rVV10 run on ordered PtS0.5Se1.5 in P2/m finished: D(E) averaged from about 0.4 eV below to about 0.4 eV above EF = 0.183 states/eV per atom
SCAN run on Ti2YScO6 in P3m1 finished: calculated band gap = 0.0 eV
r²SCAN run on Sn3GeO8 in I-42m, at 15 GPa finished: cell volume per atom = 10 Å^3/atom
PBE+D3(BJ) run on InGaAsSb in Cm finished: calculated band gap = 0.0 eV
PBE+D3 run on Ca5ZnO6 in P-6m2 finished: reciprocal of the direction-averaged inverse hole effective mass = 3.568 m0
r²SCAN run on hexagonal Laves phase HfAl2 (remark: doubtful: the average over energy may be far from the value at the Fermi level itself, and can even change the other way) finished: D(E) averaged from about 0.4 eV below to about 0.4 eV above EF = 0.319 states/eV per atom
r²SCAN run on Na2AgI3 in P-3m1 finished: reciprocal of the direction-averaged inverse hole effective mass = 0.958 m0
r²SCAN run on c-Si (remark: without LO-TO splitting) finished: highest-frequency Γ mode without LO–TO splitting = 518 cm-1 [lab value: highest zone-centre phonon 520 cm⁻¹ (diamond cubic, single crystal, micro-Raman)]
PBEsol run on Hf2ZrGeO8 in P2 finished: cell volume per atom = 13 Å^3/atom
PBEsol run on Pb2SnTiO6 in P4/mmm finished: ρ = 8.785 g/cm3, average nearest-neighbor distance = 2.139 Å, lattice parameter a = 5.645 Å, unit-cell edge length c = 4.016 Å, average nearest-neighbor distance at the 6-coordinate Sn site = 2.034 Å
Stillinger-Weber (force field) run on Zn6SSe5 in Cm finished: Voigt–Reuss–Hill shear modulus = 29.74 GPa, E_VRH = 78.17 GPa, Poisson's ratio (Hill) = 0.314, longitudinal sound velocity vl (polycrystalline) = 4.647 km s⁻¹, transverse wave speed cT in a polycrystalline solid = 2.419 km s⁻¹, Debye temperature from elastic constants = 286.3 K
SevenNet-0 (machine-learned potential) run on zinc blende CuO finished: Voigt–Reuss–Hill shear modulus = 17.34 GPa, E_VRH = 49.79 GPa, elastic stiffness coefficient c11 = 138.9 GPa, elastic stiffness coefficient c12 = 123.2 GPa, elastic stiffness coefficient c44 = 29.23 GPa [lab value: CuO (C2/c): shear modulus 47 GPa (polycrystal, measured elastic data extrapolated to full density), Young's modulus 125 GPa (polycrystal, measured elastic data extrapolated to full density)]
rSCAN run on Hf2SnGeO8 in Cmm2 finished: cell volume per atom = 12 Å^3/atom
GW (G0W0 from PBE) run on zinc blende SiC finished: calculated minimum vertical band gap = 5.645 eV [lab value: smallest direct gap 6.0 eV (3C, 298 K)]
r²SCAN run on sulvanite-type Cu3NbS4, +2% [001] uniaxial strain (remark: without LO-TO splitting) finished: highest-frequency Γ mode without LO–TO splitting = 432 cm-1 [lab value: unstrained Cu3NbS4 (P-43m): highest zone-centre phonon 440 cm⁻¹ (infrared reflectivity)]
LDA run on KLaTi2O6 in P4/mmm, +3% [100] uniaxial strain finished: E(ε) − E(0) = 8.815 meV atom⁻¹, σ_uniaxial (tensile > 0) = 8.180 GPa